DFT results

| crystal | space group | case | method | remark | result | expt. |
|---|---|---|---|---|---|---|
| SnSi₃Ge₄ | R3m, #160 | - | r²SCAN | - | electronic DOS in a window of about ±0.4 eV centered on the Fermi energy 0.054 states/eV per atom | - |
| α-copper indium diselenide | - | neutral In_{Cu} center, vs. pure elements, 32 atoms/cell | GGA-PBE | doubtful | E_form 1.13 eV | - |
| Pt₂Sn₂Se₅S₃ | - | nanosheet | HSE | - | calculated energy gap 1.56 eV | - |
| TiZrSi₄(010) slab | Amm2, #38 | 5.4 Å thick layer | GGA-PBEsol | doubtful: it includes the strain energy of another functional's geometry | γ_surf 2.31 J/m^2 | - |
| ZrHfSi₂O₈ | Cm, #8 | Nb_{Si} center (site 1 of 2), 1 of 6 replaced | r²SCAN+D3(BJ)-ATM | - | calculated maximum bandgap in the neighbourhood of the Fermi energy 3.185 eV; calculated occupied-unoccupied gap 1.037 eV | - |
| copper(II) sulfide (CuS) | P4₂/mmc, #131 | - | GGA-PBEsol | - | electronic DOS in a window of about ±0.4 eV centered on the Fermi energy 0.384 states/eV per atom | - |
| hafnium silicate (HfSiO₄) | Cmmm, #65 | - | HSE06@PBE | - | calculated energy gap 3.78 eV | HfSiO4 (amorphous): band gap = 6.0 eV |
| cubic Laves phase Al₂Lu | Fd3̄m, #227 | Ca_{Lu} center, 1 of 8 replaced | r²SCAN | - | substitution energy E_sub 0.76 eV | - |
| MnCoP | Pnma | - | GGA-PBEsol | - | magnetic moment per atom 0.96 μB/atom | saturation moment per atom = 1.01 μB (powder, magnetization) |
| C54-titanium disilicide(001) slab | - | 6.4 Å thick layer | r²SCAN | - | work function φ 3.79 eV | TiSi2 (Fddd): work function = 3.95 eV |
| β-silicon nitride(0001) slab | - | 4.4 Å thick layer | LAK | - | VBM depth below vacuum 6.01 eV | - |
| CaI2 | Pnnm | (001) surface, 13.7 Å film | PBEsol+D3(BJ) | - | calculated energy gap 3.63 eV | bulk CaI2 (P-3m1): band gap = 6.0 eV |
| zinc blende cadmium selenide | - | - | SevenNet-0 (machine-learned potential) | - | atomic volume 30.0 Å^3/atom | CdSe (P63mc): volume = 28.05 Å³/atom (diffraction) |
| Zn₃Mg₂O₅ | Cm, #8 | neutral Zn_{Mg} center (site 1 of 2), cell size N_atoms = 30 | r²SCAN | - | avg. 1NN radial relaxation around the defect (+ outward, − inward) 0.017 angstrom; maximum host-atom displacement Δr_max 0.023 angstrom | - |
| Sn₂CuAu(112̄0) slab | P312, #149 | 11.0 Å thick layer | LDA | - | electronic DOS in a window of about ±0.2 eV centered on the Fermi energy 0.440 states/eV per atom | - |
| wurtzite tin carbide(101̄0) slab | - | H-passivated thin film, t = 15.4 Å | GGA-PBEsol | - | surface energy referenced to the bulk and molecular H₂ -0.163 J/m^2 | - |
| vacancy-ordered double perovskite cesium hexachloroplatinate | Fm3̄m, #225 | neutral V_{Pt} center, cell size N_atoms = 36 | GGA-PBEsol | doubtful | maximum local spin moment 0.680 μB | - |
| WMoB4 | R3m | - | MACE-MPA-0 (machine-learned potential) | - | formation energy per atom -0.40 eV atom⁻¹ | - |
| NiAgSrAs₂(100) slab | I4̄m2, #119 | 6.4 Å thick layer | GGA-PBEsol | - | electronic DOS in a window of about ±0.2 eV centered on the Fermi energy 0.496 states/eV per atom | - |
| Ta₂W(010) slab | Fmmm, #69 | 11.5 Å thick layer | EAM (force field) | - | γ_surf 2.16 J/m^2 | - |
| epsilon-indium monoselenide | - | - | PBE0@PBE | - | calculated minimum direct band gap 1.557 eV | band gap = 1.31 eV (4 K, near-band-edge photoluminescence peak) |
| Li₄PCl(112̄0) slab | R3̄m, #166 | 6.3 Å thick layer | PBE0@PBE | - | calculated minimum direct band gap 2.653 eV | - |
| Al₂Ru₄NbTi | R3̄m, #166 | - | GGA-PBEsol | - | electronic DOS in a window of about ±0.2 eV centered on the Fermi energy 0.546 states/eV per atom; isotropic shear modulus μ (Hill approximation) 109.8 GPa; Hill-averaged Young's modulus 285.6 GPa; elastic modulus C11 384.3 GPa; elastic modulus C12 165.4 GPa; elastic modulus C13 164.2 GPa | - |
| CrMoW₂N₄(010) slab | Cm, #8 | 7.1 Å thick layer | r²SCAN | doubtful: it includes the strain energy of another functional's geometry | γ_surf 2.24 J/m^2 | - |